At the r2SCAN level, rhombohedral Pb3CdSe2Te2 in No. 160 (in the MgPb3Se2Te2 lattice) shows a theoretical Eg of 0.69 eV.
At the PBEsol level, rhombohedral PdCo4Mn2 in No. 160 shows a theoretical Eg of 0.00 eV.
According to PBEsol, EuGe2-type BaSi2 ((11-20)-plane biaxial strain: -0.75%) has a theoretical Eg of 0.00 eV. In the lab, unstrained BaSi2 (Pnma) shows a band gap of 1.24 eV (diffuse reflectance).
At the DD-r²SCANH level, monoclinic TaLi3O4 in No. 6 shows a theoretical Eg of 3.71 eV. In experiments on TaLi3O4 (alloy, Fm-3m), the band gap is 4.65 eV.
According to HSE06+D3(BJ), C7H12Cl6N6O6 in C2 (at 1 GPa) has a theoretical Eg of 5.51 eV.
According to r2SCAN, hexagonal Sb2O3 in No. 186 has a theoretical Eg of 1.17 eV. Experiment gives Sb2O3 (phase not stated) a band gap of 4.2 eV.
At the HSE06 level, orthorhombic UAs2 in No. 62 shows a theoretical Eg of 0.00 eV. Experimentally, UAs2 (P4/nmm) has a band gap of 0 eV (a metal, no gap).
At the optB88-vdW level, tetragonal Al4BP5 in No. 119 shows a theoretical Eg of 1.07 eV.
At the revPBE0 level, orthorhombic NbKO3 in No. 38 ([001], [100] shear strain component = +4.5%) (remark: doubtful: the cells may differ in a second way, such as a distortion that only some of them made, so their differences needn't come from the stated change) shows a theoretical Eg of 4.46 eV.
At the HSE03 level, tetragonal Ir2CoFe13 in No. 123 shows a theoretical Eg of 0.00 eV.
At the AM05 level, monoclinic CdSnSSe in No. 10 shows a theoretical Eg of 0.00 eV.
According to HSEsol, rhombohedral Na2CsP in No. 166 (in the CsNa2As lattice) has a theoretical Eg of 0.81 eV.
At the MVS level, orthorhombic POBr3 in No. 31 shows a theoretical Eg of 4.40 eV.
At the r2SCAN level, hexagonal NiTiSc in No. 189 shows a theoretical Eg of 0.00 eV.
At the PBEsol level, trigonal Ti6C in No. 162 (in the Hf6C lattice) shows a theoretical Eg of 0.00 eV.
At the HSE06 level, tetragonal USb2 in No. 129 (remark: not the ground state) shows a theoretical Eg of 0.00 eV. As measured, it has a band gap of 0 eV (a metal, no gap).